Simulation summary

formula; space group; functional; result; experiment
Ir4 Zn1; I4/m; DFT-r2SCAN; "density 19.73 g/cm³; energy above competing phases 29 meV/atom; cohesive energy 6.06 eV/atom; states at Fermi level 0.49 per eV per atom"; -
Al1 In1 P2; F-43m; DFT-HSE06; theoretical least direct gap 1.94 eV; In0.5Al0.5P (zincblende random alloy, F-43m): smallest direct gap = 2.6 eV (film, low-temperature optical absorption)
Be1 S2 Zn1; I-42d; DFT-HSE06; theoretical least direct gap 4.15 eV; -
Ca2 N1 Na1 Te1; Imma; HSE06+D3; formation energy -1.18 eV per atom; -